DFT results

Al₂Se₂Te in #109 | HSE06 hybrid DFT | computed smallest direct gap: 3.455 eV
Cs₃AgMoWO₈ in #156, at the lattice parameters of Cs₃NaMoWO₈ | DFT (PBEsol) | computed smallest direct gap: 3.604 eV
MgZn3Se3Te in P3m1 | DFT-LDA | computed smallest direct gap: 0.348 eV
GaAl₂As₃ in #36 | HSE06 hybrid DFT | computed smallest direct gap: 2.065 eV
Sr₆SnS₈ in #225, at the lattice parameters of Ca₆SnS₈ | DFT (PBEsol) | computed smallest direct gap: 0.908 eV
rock-salt MgTe | HSE06 hybrid DFT | computed smallest direct gap: 3.026 eV; vs lab value: MgTe (zincblende, F-43m): band gap 3.4 eV (direct, low temperature)
BSe in #166, (0001) biaxial strain, ε = -1% | LMBJ | computed smallest direct gap: 3.821 eV
CsLuS₂O₈ in #164 | RS-DDH | computed smallest direct gap: 9.767 eV
Li₂MgCdN₂ in #160 | CAM-B3LYP | computed smallest direct gap: 4.454 eV
SrCa2Se3 in P-3m1 | OFR2 | computed smallest direct gap: 3.039 eV
Si₂CGe in #122, (001) biaxial strain, ε = -2.25% | r2SCAN0 | computed smallest direct gap: 2.143 eV
InGaSc2N4 in R3m | DFT (PBEsol) | computed smallest direct gap: 1.313 eV
Y₂SiMoO₈ in #82, (001) biaxial strain, ε = +2.4% | r2SCAN meta-GGA | computed smallest direct gap: 2.730 eV
Ca₂SiO₄ in #55 | DFT (PBEsol) | computed smallest direct gap: 3.530 eV
Ca₄AsSbO in #107, (100) biaxial strain, ε = -0.8% | evGW@r2SCAN | computed smallest direct gap: 2.839 eV
ScTaO₄ in #30 | rev-vdW-DF2 | computed smallest direct gap: 3.662 eV
In₂PbCl₆ in #146, at the lattice parameters of In₂PbBr₆ | DD-r2SCANH+SOC | computed smallest direct gap: 4.814 eV
CdHg₃O₄ in #6 | HSE06+D3(BJ) | computed smallest direct gap: 2.237 eV
dolomite-type BaB₂SnO₆, (0001) biaxial strain, ε = -1% | PBEsol+D3(BJ) | computed smallest direct gap: 4.197 eV
Ba₅Sb₄O₁₅ in #164 | N12-SX | computed smallest direct gap: 1.151 eV
NaBiTi₂O₆ in #146, at the lattice parameters of NaBiHf₂O₆ | HSE06 hybrid DFT | computed smallest direct gap: 4.416 eV; vs lab value: unstrained Bi0.5Na0.5TiO3 (rhombohedral perovskite, R3c): band gap 3.3 eV
RbKBaSrCl₆ in #146 | DFT-LDA | computed smallest direct gap: 5.074 eV
InGa₄Al₂As₇ in #160, at the lattice parameters of InGa₄Al₂P₇ | DFT (PBEsol) | computed smallest direct gap: 0.859 eV
LuScAs₂O₈ in #119, shear strain of +3% between the [001] and [100] directions | r2SCAN+SOC | computed smallest direct gap: 4.563 eV